crystal, space group, case, functional, remark, result, expt.
MgLu₂C₂, P3̄m1, -, revPBE, -, cell volume per atom 16 Å^3/atom, -
CuBe₄P₃, P6̄m2, under 1 GPa, DFT-PBEsol, -, density of states within about 0.2 eV of the Fermi energy 0.358 states/eV per atom, -
ScB₃N₄, Imm2, -, MACE-MPA-0 (machine-learned potential), doubtful: it includes the strain energy of another functional's geometry, E_form -0.6 eV/atom, -
Hf₂Ti₂VN₅, R3̄m, -1.5% uniaxial strain parallel to [112̄0], DFT-PBE, -, "density of states within about 0.2 eV of the Fermi energy 0.456 states/eV per atom; E(ε) − E(0) 2.979 meV per atom; uniaxial stress (+ tensile, − compressive) -6.125 GPa", -
Mg2MnSe3, C2/m, -, PET-OMat-S (machine-learned potential), -, isotropic shear modulus μ (Hill approximation) 38.86 GPa; polycrystalline Young's modulus (Hill) 97.21 GPa; Poisson's ratio (Voigt–Reuss–Hill average) 0.251; longitudinal sound speed in the polycrystalline material 5.066 km/s; shear sound speed (polycrystalline) 2.921 km/s; Debye temperature from elastic constants 351.7 K, -
YGa2Al3N6, P3m1, +2% biaxial strain in the (11-20) plane, HSE06@PBE, -, calculated min. direct gap 3.002 eV, -
ε-Ti2N, P42/mnm, +0.5% biaxial strain in the (001) plane, PET-OMat-S (machine-learned potential), -, "E(ε) − E(0) 0.868 meV per atom; average in-plane normal stress (+ tensile, − compressive) 2.244 GPa", -
RuNbO₄, Cmmm, "(100) in-plane biaxial strain of +2.4%, no out-of-plane cell relaxation", DFT-PBEsol, -, calculated band-gap energy 0.0 eV, -
Sr₃Hf₂ZrO₉, P4/mmm, -, DFT (LDA), doubtful: it includes the strain energy of another functional's geometry, E_form -3.7 eV/atom, -
Zr₃GeO₈, R3̄m, -, SevenNet-0 (machine-learned potential), -, E_form -2.7 eV/atom, -
Ga₃AsP₂O₁₂, C2, ε_biax = +0.8% in the (001) plane, HSE06@PBE, -, calculated band-gap energy 5.8 eV, -
KScAg4O4, I-4m2, at 10 GPa, DFT (r2SCAN), -, volume strain ε_V -10.72 %, -
Y₂O₃, P4̄2₁c, ε_biax = +0.8% in the (110) plane, DFT (r2SCAN), doubtful, hole effective mass m_h* harmonically averaged over directions 3.345 m0, -
ordered Mg₀.₂₅Zn₀.₇₅O, Amm2, "under uniaxial strain of +2% in the [100] direction, other dimensions fixed", DFT-PBE, -, hole effective mass m_h* harmonically averaged over directions 0.667 m0, -
delta-Ni2Al3, P-3m1, -, PW91, -, cell volume per atom 14 Å^3/atom, -
ordered WSe₀.₂₅S₁.₇₅, Cm, -, r2SCAN+rVV10, -, hole effective mass m_h* harmonically averaged over directions 0.675 m0, -
FeIr₆Au, P4/mmm, -, MACE-MPA-0 (machine-learned potential), -, single-crystal elastic constant C44 156.4 GPa, -
hexagonal close-packed Ca, -, -, DFT (r2SCAN), -, density of states within about 0.2 eV of the Fermi energy 1.103 states/eV per atom; average electron speed at the Fermi level 4.205 10⁵ m/s; ΔE (vs. I4/mmm phase) -12.59 meV per atom, -
β-SnSe, -, -, LDA (VWN), -, calculated band-gap energy 0.2 eV, SnSe (Pnma): band gap 0.9 eV (indirect)
ordered Ta₀.₆Nb₀.₄C, C2/m, -, TPSS, -, density of states within about 0.2 eV of the Fermi energy 0.327 states/eV per atom, -
MnSe, F4̄3m, moments aligned ferromagnetically, DFT (LDA), -, cell volume per atom 22 Å^3/atom, MnSe (F-43m): volume 24.64 Å³/atom (diffraction)
LuNbO4, P21, -, MACE-MPA-0 (machine-learned potential), -, isotropic shear modulus μ (Hill approximation) 79.89 GPa; polycrystalline Young's modulus (Hill) 208.7 GPa; Poisson's ratio (Voigt–Reuss–Hill average) 0.306; longitudinal sound speed in the polycrystalline material 6.112 km/s; shear sound speed (polycrystalline) 3.232 km/s; Debye temperature from elastic constants 469.7 K, -
body-centered cubic Au, -, -, DFT-PBE, -, cell volume per atom 18 Å^3/atom, "Au (Fm-3m): volume 16.88 Å³/atom (293 K, diffraction)"
sapphire (Al₂O₃), -, -, rigid-ion Morse (force field), -, single-crystal elastic constant C44 113.8 GPa, "C44 145 GPa (sapphire, single crystal)"
ordered Mg₀.₇₅Zn₀.₂₅O, R3m, "(0001) in-plane biaxial strain of +2%, no out-of-plane cell relaxation", MACE-MPA-0 (machine-learned potential), -, "E(ε) − E(0) 8.881 meV per atom; average in-plane normal stress (+ tensile, − compressive) 6.915 GPa", -
ordered W₀.₅Mo₀.₅O₃, -, "isolated sheet, uniaxial ε = -2.4% along the shortest lattice translation", DFT-PBE, -, lattice parameter a 3.635 Å; unit cell dimension b 3.874 Å; nearest-neighbor distance averaged over all atoms 1.779 Å; height difference Δz between the highest and lowest atoms 6.563 Å; shortest Mo nearest-neighbour distance 1.680 Å; distance from Mo to its farthest first-shell neighbor 2.136 Å, -
Pt₃Zn₃Ga₂, Pmm2, -, PET-OMAD-S (machine-learned potential), -, E_form -0.4 eV/atom, -
NiCu, Pm3̄m, -, DFT-PBE, doubtful: it includes the strain energy of another functional's geometry, ΔE (vs. P6̄m2 phase) 47.57 meV per atom, -
SnSi3O8, C2/m, -, DFT (r2SCAN), doubtful: it includes the strain energy of another functional's geometry, E_form -2.6 eV/atom, -
MoTaS₃Se, P6̄m2, -, PBE+D3(BJ), -, E_form -1.0 eV/atom, -
K₁₄Fe₂O₉, P1, -, PBE+U, -, lattice parameter a 7.805 Å; unit cell dimension b 7.818 Å; cell length c 10.77 Å, -
Co₂Ni₃Al₅, Cmmm, -, DFT-PBEsol, -, lattice parameter a 4.041 Å; unit cell dimension b 20.23 Å; cell length c 2.823 Å; crystal density 6.171 g/cc; nearest-neighbor distance averaged over all atoms 2.454 Å, -